Computed values

| formula | space group | case | method | remark | result | measured |
|---|---|---|---|---|---|---|
| GeBi2Te4 | R-3m | free-standing 2D crystal, 1L | rev-vdW-DF2 | - | VBM depth below vacuum 5.37 eV | - |
| Ti2ZrPb3O9 | Pmm2 | neutral vacancy on the O sublattice (site 5 of 6), 30 atoms per supercell, pure elements as reference | MACE-MPA-0+D3(BJ) (machine-learned potential) | - | formation enthalpy 5.26 eV | - |
| Mg5CdO6 | C2/m | neutral Mg vacancy (site 2 of 3), 36-atom cell | GGA-PBE | - | average displacement of first-nearest-neighbor atoms away from the defect site 0.168 Å; greatest distance moved by any host atom 0.245 Å | - |
| ZrWAl6 | C2/m | Sn substituting for Al (next to 8 Al, 2 W and 2 Zr), under +1% of biaxial strain in the (001) plane ({101} on the underlying tetragonal axes), 2.78% Sn | r²SCAN | - | electronic density of states near the Fermi level (within about 0.4 eV) 0.276 states/eV per atom | - |
| disilicon carbide(100) slab | Imm2 | 8.1-Å-thick slab | GGA-PBEsol | - | electron affinity χ 5.02 eV | - |
| Bi2Te3 | R-3m | sheet, 1 layer | PBEsol0 | - | VBM depth below vacuum 6.11 eV | Bi2Te3 (R-3m): ionisation energy = 5.3 eV (photoemission threshold) |
| TlMo3Se3(0001) slab | P63/m | 8.9-Å-thick slab | WC | - | WF 4.49 eV | - |
| AlGaN2 | P3m1 | (11-20) surface, 6.3 Å film | PBE0@PBE | - | VBM depth below vacuum 7.12 eV | - |
| Ga4Al2AsP5 | P1 | - | GFN1-xTB (tight binding) | - | bulk modulus B 66 GPa | - |
| indium monotelluride | P-6m2 | free-standing 2D crystal, 2 layers thick | PBE+D3 | doubtful | electron affinity χ 4.02 eV | - |
| VNbTaN3 | Amm2 | - | LDA (VWN) | - | electronic density of states near the Fermi level (within about 0.4 eV) 0.168 states/eV per atom | - |
| AlTaZrC | P-3m1 | - | GGA-PBEsol | doubtful: it includes the strain energy of another functional's geometry | heat of formation -0.62 eV/atom | - |
| Pt4Ir | I4/m | - | rev-vdW-DF2 | - | electronic density of states near the Fermi level (within about 0.4 eV) 1.452 states/eV per atom | - |
| dhcp potassium metal | - | - | GGA-PBEsol | - | electronic density of states near the Fermi level (within about 0.2 eV) 0.796 states/eV per atom; ⟨v_F⟩ 7.771 10⁵ m/s | - |
| GaAu | - | (001)-cut slab, ca. 9 Å thick | GGA-PBEsol | - | WF 4.30 eV | - |
| rutile-type ruthenium oxide | - | neutral interstitial C, 24-atom simulation cell | DFT-LDA | - | electronic density of states near the Fermi level (within about 0.4 eV) 0.560 states/eV per atom | - |
| half-Heusler yttrium platinum bismuthide(110) slab | - | 7.2-Å-thick slab | r²SCAN | - | WF 3.71 eV | - |
| Al2Ga3P5 | Cm | - | r²SCAN | - | calculated largest spacing between adjacent energy levels near the Fermi level 1.946 eV; calculated HOMO-LUMO energy gap ΔE_HL 1.946 eV | - |
| Pt3SSe5 | P31m | free-standing 2D crystal, 1L | GGA-PBE | doubtful: it includes the strain energy of another functional's geometry | heat of formation -0.39 eV/atom | - |
| SnGe | F-43m | neutral Sn vacancy, 32-atom cell | GGA-PBE | - | average displacement of first-nearest-neighbor atoms away from the defect site -0.512 Å; greatest distance moved by any host atom 0.512 Å | - |
| LiAg2Cd | Fm-3m | - | PBEsol+D3(BJ) | - | electronic density of states near the Fermi level (within about 0.2 eV) 0.299 states/eV per atom; ⟨v_F⟩ 11.87 10⁵ m/s | - |
| WMo4 | Fmmm | - | PET-OMAD-S (machine-learned potential) | - | mean atomic volume 15.4 Å³/atom | - |
| wurtzite indium(III) phosphide(11-20) slab | - | 14.7-Å-thick slab | HSE06@PBE | - | calculated band-gap energy 1.63 eV | InP (P63mc): band gap = 1.42 eV (nanostructure, 300 K, photoluminescence) |
| GaInSeTe | R3m | - | SCAN | - | average electron effective mass 0.09 m0 | - |